Computed values

| crystal | space group | system | measured | theory | result |
|---|---|---|---|---|---|
| Cu2Mg3NiY6 | Cmmm, No. 65 | - | - | MACE-MPA-0 (machine-learned potential) | bulk modulus 51 GPa |
| orthorhombic lanthanum scandate | Pnma, No. 62 | -1.2% uniaxial strain along [010] | unstrained LaScO3 (Pnma): band gap 6.0 eV (onset of optical conductivity) | evGW0@r2SCAN | calculated smallest direct gap 7.061 eV |